Ba2Mn(PO4)2 (P21/c): theory against experiment

Volume
- experiment: 14.89 Å³/atom (diffraction)
- calculated, r²SCAN+U: 15.02 Å³/atom